| Compound | Symmetry | Method | Remark | Result | experiment |
|---|---|---|---|---|---|
| Ba<sub>5</sub>In<sub>4</sub>Te<sub>4</sub>S<sub>7</sub> | Imm2 | HSE06+D3 | - | calculated least direct gap 2.15 eV; density 5.17 g/cm³; energy above competing phases 2 meV/atom | band gap 2.13 eV (optical absorption edge) |
| InAsO<sub>4</sub> | Cmcm | DFT-HSE06 | - | calculated least direct gap 3.72 eV; density 5.30 g/cm³; energy above competing phases -83 meV/atom | - |
| HIO3 | P212121 | DFT-HSE06 | - | calculated least direct gap 4.60 eV | - |
| Sc2S3-type Lu<sub>2</sub>Se<sub>3</sub> | - | DFT-HSE06 | - | calculated least direct gap 2.09 eV | - |
| MgCd<sub>4</sub>S<sub>5</sub> | I-4 | DFT-HSE06 | - | calculated least direct gap 2.54 eV; calculated band gap with spin-orbit coupling 2.51 eV; density 4.23 g/cm³; energy above competing phases 7 meV/atom | - |
| Na<sub>2</sub>Bi<sub>4</sub>O<sub>7</sub> | C2/c | DFT-HSE06 | - | calculated least direct gap 3.79 eV; calculated band gap with spin-orbit coupling 3.79 eV | - |
| Ca3Ti2O7 | Cmc21 | DFT-HSE06 | - | calculated least direct gap 4.10 eV | band gap 3.94 eV (single crystal, 300 K, optical absorption) |
| Ag<sub>2</sub>CdSiSe<sub>2</sub>S<sub>2</sub> | C2 | DFT-r2SCAN | - | calculated least direct gap 1.24 eV | - |
| (NO<sub>2</sub>)SbF<sub>6</sub> | Cmmm | DFT-HSE06 | - | calculated least direct gap 5.82 eV | - |
| MgZn<sub>3</sub>Se<sub>4</sub> | P-43m | DFT-r2SCAN | - | calculated least direct gap 2.12 eV | - |
| Pb<sub>2</sub>ZrTiO<sub>6</sub> | I4mm | r2SCANh | - | calculated least direct gap 3.86 eV; calculated band gap with spin-orbit coupling 3.14 eV; density 8.00 g/cm³; energy above competing phases 35 meV/atom | - |
| LuBiS<sub>3</sub> | R3c | DFT-HSE06 | - | calculated least direct gap 2.66 eV; calculated band gap with spin-orbit coupling 1.57 eV | - |
| CsScW<sub>2</sub>O<sub>8</sub> | P-3m1 | DFT-HSE06 | - | calculated least direct gap 5.85 eV | - |
| MgO | Pm-3m | PBE0 | - | calculated least direct gap 6.06 eV; density 3.72 g/cm³; energy above competing phases 801 meV/atom | MgO (Fm-3m): density 3.58 g/cm³ (Irtran 5); MgO (magnesia, Fm-3m): band gap 7.8 eV |
| CdAlAsSe | Pmm2 | r2SCAN+rVV10 | - | calculated least direct gap 0.85 eV | - |
| Bi<sub>2</sub>CuSe<sub>3</sub>Cl | C2/m | DFT-HSE06 | - | calculated least direct gap 1.37 eV | - |
| CaSeO<sub>3</sub> | P2<sub>1</sub>/c | DFT-HSE06 | - | calculated least direct gap 6.07 eV; calculated band gap with spin-orbit coupling 5.82 eV | - |
| BiInO<sub>4</sub> | P2<sub>1</sub>/c | DFT-r2SCAN | - | calculated least direct gap 0.19 eV | - |
| Sr<sub>4</sub>Zr<sub>3</sub>O<sub>10</sub> | Pbca | DFT-HSE06 | - | calculated least direct gap 5.39 eV; density 5.31 g/cm³; energy above competing phases 3 meV/atom | - |
| Sc2GeTe4 | C2/m | HSEsol | - | calculated least direct gap 1.40 eV; density 5.57 g/cm³; energy above competing phases 41 meV/atom | - |
| tetragonal AgTe2Tm | - | DFT-HSE06 | 4f levels left out | calculated least direct gap 1.45 eV; calculated band gap with spin-orbit coupling 1.37 eV | - |
| Y<sub>2</sub>MoO<sub>3</sub>(SeO<sub>3</sub>)<sub>3</sub> | P-1 | DFT-HSE06 | - | calculated least direct gap 4.24 eV | - |
| BaIn<sub>2</sub>Te<sub>2</sub>S<sub>2</sub> | Cccm | DFT-HSE06 | - | calculated least direct gap 2.73 eV | - |
| CdAl<sub>4</sub>As<sub>4</sub>Se | R3m | HSE06+D3 | - | calculated least direct gap 2.59 eV; calculated band gap with spin-orbit coupling 2.07 eV; density 4.32 g/cm³; energy above competing phases 10 meV/atom | - |
| Sb4Te3S3 | Pmc21 | HSE06+D3 | - | calculated least direct gap 1.31 eV; calculated band gap with spin-orbit coupling 1.07 eV; density 5.78 g/cm³; energy above competing phases 48 meV/atom | - |
| MgZnO2 | P3m1 | DFT-HSE06 | - | calculated least direct gap 3.53 eV; density 4.26 g/cm³; energy above competing phases 42 meV/atom | MgZnO2 (alloy, P63mc): band gap 4.5 eV (film) |
| Ag<sub>2</sub>ZnGeTe<sub>4</sub> | I-4 | DFT-HSE06 | - | calculated least direct gap 0.86 eV | - |
| SrCdZn<sub>2</sub>O<sub>4</sub> | I-42m | DFT-HSE06 | - | calculated least direct gap 2.61 eV | - |
| Tb<sub>2</sub>(CN<sub>2</sub>)<sub>3</sub> | C2/m | DFT-HSE06 | 4f levels left out | calculated least direct gap 3.75 eV | - |
| Ca<sub>2</sub>BiScO<sub>6</sub> | P2<sub>1</sub>/c | DFT-HSE06 | - | calculated least direct gap 3.93 eV | - |
| ZnAlAsS | R3m | r2SCAN+rVV10 | - | calculated least direct gap 1.80 eV | - |
| CsSbTeO<sub>6</sub> | Imma | r2SCANh | - | calculated least direct gap 3.01 eV; density 5.99 g/cm³; energy above competing phases -93 meV/atom | - |